Computed values

RbLiZrF₆ [Immm] by r2SCAN -> volume per atom 15.2 Å^3/atom
ThP₂S₆ [P4₂/m] by r2SCAN+rVV10 -> volume per atom 26.2 Å^3/atom
lanthanum fluoride (LaF₃) [R3̄c] by r2SCAN -> volume per atom 14.1 Å^3/atom; vs expt.: LaF3 (P-3c1): volume 13.80 Å³/atom (diffraction)
cristobalite-type boron phosphate by r2SCAN -> volume per atom 10.5 Å^3/atom; vs expt.: volume 10.38 Å³/atom (diffraction)
Li₃NiGa₂ [I4₁/amd] by r2SCAN -> volume per atom 13.1 Å^3/atom
Cs2AlF5 [P4/mmm] by PBE -> volume per atom 21.9 Å^3/atom; vs expt.: Cs2AlF5 (Pmn21): volume 19.29 Å³/atom (295 K, diffraction)
Sr4Au9In13 [P-6m2] by r2SCAN -> volume per atom 24.2 Å^3/atom
Co2Ta9S6 [P-62m] by r2SCAN -> volume per atom 17.8 Å^3/atom
MnRuO4 [I41md] by HSE06 -> volume per atom 9.8 Å^3/atom
Li₃ScCl₆ [C2] by r2SCAN+rVV10 -> volume per atom 20.2 Å^3/atom
Li₂PtAs₂ [P3̄m1] by r2SCAN -> volume per atom 16.7 Å^3/atom
NiMn₂S₃ [P6₃/mcm] by r2SCAN+rVV10 -> volume per atom 16.0 Å^3/atom